Calculated properties

In the lab, unstrained In (I4/mmm) shows a volume of 25.49 Å³/atom (diffraction).
Task: estimate the PBEsol result for In [I4/mmm] (+2% uniaxial strain along [100]).
Answer: volume 25.6 Å³ per atom

Measurements on unstrained Nb3Sb (Pm-3n) find a volume of 18.24 Å³/atom (diffraction).
Q: What does PBE give for A15 Nb3Sb (-2.4% [001] uniaxial strain)?
A: The volume is 18.5 Å³ per atom.

When unstrained MgH2 (P42/mnm) is measured, the bulk modulus is 43 GPa (give or take 2, at room temperature).
Q: What does PBEsol give for tetragonal MgH2 ([001], [100] shear strain component = +4.5%)?
A: The bulk modulus is 52 GPa.

Q: What does PW91 give for rock-salt ZnTe [Fm-3m, No. 225] (remark: doubtful: it includes the strain energy of another functional's geometry)?
A: The energy relative to the zinc blende structure is 301.7 meV/atom.

Q: What does LDA give for HgBeS2 [R3m]?
A: The volume is 18.7 Å³ per atom.

In the lab, unstrained AlN (2H wurtzite, P63mc) shows a band gap of 6.3 eV (direct).
Task: estimate the HSE06@PBE result for AlN (+3% strain along [1-100], no Poisson relaxation).
Answer: calculated band gap 5.16 eV

Task: estimate the PBEsol result for HfSiC2 [R3m, No. 160] ((0001) plane strained biaxially by -2.4%).
Answer: lowest optical phonon at the zone centre (negative if imaginary) 111.5 cm⁻¹

Measurements on SnCo (P6/mmm) find a band gap of 0 eV (metallic, no gap).
Task: estimate the LDA result for SnCo [Pm-3m, No. 221].
Answer: calculated band gap 0.00 eV

Q: What does LDA+SOC give for Nowotny–Juza MgLiAs (at 20 GPa)?
A: The hole mass (harmonic mean over directions) is 0.318 m_e.

When HfC (cubic (A1), Fm-3m) at ambient pressure is measured, the resistivity is 37 μΩ cm.
Task: estimate the PBEsol result for rock-salt HfC (at 4 GPa).
Answer: resistivity at 300 K 12.8 μΩ cm

Q: What does PBEsol give for Cd2TeSe [P-4m2, No. 115]?
A: The bulk modulus is 47 GPa.

Task: estimate the PBE result for HfTaC2 [P4/mmm].
Answer: density of states within about 0.2 eV of the Fermi level 0.270 states/eV per atom and mean Fermi velocity 7.934 10⁵ m/s

Q: What does PBEsol give for AlInP2 [P3m1, No. 156] ((0001) plane strained biaxially by -1.5%)?
A: The hole mass (harmonic mean over directions) is 0.295 m_e, the shear modulus (Hill average) is 37.14 GPa, the Young's modulus (Hill average) is 96.92 GPa, the elastic constant C11 is 136.8 GPa and the elastic constant C12 is 61.28 GPa.

In experiments on AgCl (Fm-3m), the Poisson's ratio is 0.41 (cerargyrite), the longitudinal speed of sound is 3.132 km/s (rock salt, 293 K, Hill average of single-crystal constants, ultrasonic pulse), the transverse speed of sound is 1.194 km/s (rock salt, 293 K, Hill average of single-crystal constants, ultrasonic pulse) and the Debye temperature is 161 K (single crystal, from elastic constants).
Task: estimate the PBEsol result for rock-salt AgCl [Fm-3m].
Answer: Poisson's ratio (Hill average) 0.435, longitudinal speed of sound in a polycrystal 3.386 km/s, transverse speed of sound in a polycrystal 1.151 km/s and elastic Debye temperature 143.2 K

Q: What does r²SCAN give for MoVCSi [P3m1, No. 156]?
A: The resistivity times mean free path, ρλ (in the basal plane) is 10.83 10⁻¹⁶ Ω m² and the resistivity times mean free path, ρλ (along c) is 14.04 10⁻¹⁶ Ω m².

Task: estimate the optB88-vdW result for WZrSi2 [P-6m2, No. 187] (remark: doubtful: it includes the strain energy of another functional's geometry).
Answer: energy of formation -0.15 eV per atom